With GGA-PBEsol, we obtain for MgCd2Hg2S5 [R3m] a ΔEf of -0.62 eV/atom. With PET-OMAD-S+D3(BJ) (machine-learned potential), we obtain for tetragonal magnesium gallium selenide [P-42m, no. 111] (remark: without LO-TO splitting) a highest-frequency Γ mode without LO–TO splitting of 324 1/cm. With GGA-PBEsol, we obtain for orthorhombic In2Ga2AlSb5 [Imm2, no. 44] a Voigt–Reuss–Hill shear modulus of 25.81 GPa, an E_Hill of 65.60 GPa, a polycrystalline Poisson's ratio ν (Hill average) of 0.271, a hardness (Vickers, empirical estimate) of 3.897 GPa, a longitudinal sound speed in the polycrystalline material of 3.904 km/s and a S-wave velocity of the polycrystalline material of 2.188 km/s. Calculations on 3C-silicon carbide with TM yield a volume per atom of 10.2 Å3/atom. In experiments on it, the volume is 10.35 Å³/atom (diffraction). With PET-OMat-S (machine-learned potential), we obtain for monoclinic AgRh3Cu6 [Pm, no. 6] a S-wave velocity of the polycrystalline material of 2.501 km/s and a Debye temperature ΘD from the average sound velocity of 352.4 K. With GGA-PBEsol, we obtain for rhombohedral La2PSe [R-3m, no. 166] a lowest optical-branch frequency at the BZ center (negative for an imaginary mode) of 105.4 1/cm, an ab-plane electron-phonon resistivity at 300 K of 18.12 micro-ohm cm, a phonon-induced electrical resistivity in the c direction at 300 K of 20.27 micro-ohm cm, an e-ph coupling constant of 0.240 and an electron mean free path (EMFP) at 300 K of 10.51 nm. Calculations on monoclinic Ca2Zn2S3Se [Pm, no. 6] with r²SCAN yield a volume per atom of 24.5 Å3/atom. Calculations on orthorhombic GeSi2 [Imma, no. 74] with PET-OMat-S (machine-learned potential) yield a κl,avg (300 K) of 48.87 W m⁻¹ K⁻¹ and an isotopically pure lattice thermal conductivity κ_pure at 300 K, averaged over x, y and z of 54.70 W m⁻¹ K⁻¹. Calculations on cubic La5AgS8 [F-43m, no. 216] with DFT-LDA yield a volume per atom of 28.6 Å3/atom. With HISS, we obtain for trigonal LaPtAsO6 [P312, no. 149] (on the lattice of LaPtSbO6) a theoretical electronic band gap of 4.90 eV. With HSE, we obtain for monoclinic BaP3 [C2/m, no. 12] (+3% biaxial strain in the (100) plane) a theoretical electronic band gap of 1.14 eV. With DFT-LDA, we obtain for orthorhombic TaPt [Cmcm, no. 63] a ΔEf of -0.58 eV/atom. Calculations on SrGdAu2Ga2 [P-3m1] with GGA-PBEsol (remark: without LO-TO splitting) yield a highest-frequency Γ mode without LO–TO splitting of 179 1/cm. Calculations on InScCu2O2Te2 [P4mm] with MS2 yield a theoretical electronic band gap of 0.00 eV. Calculations on cubic BaSrGe2O6 [Fm-3m, no. 225] with TPSS (remark: doubtful: it includes the strain energy of another functional's geometry) yield a ΔEf of -2.23 eV/atom. Calculations on monoclinic gallium(III) selenide [Cm, no. 8] with HSE yield a mass density of 4.417 g/cm3, an average nearest-neighbour interatomic distance of 2.373 Å, a lattice parameter along the a axis of 17.06 Å, a unit-cell edge length b of 3.866 Å, a length of lattice vector c of 9.448 Å and a β (conventional cell) of 114.7 degrees.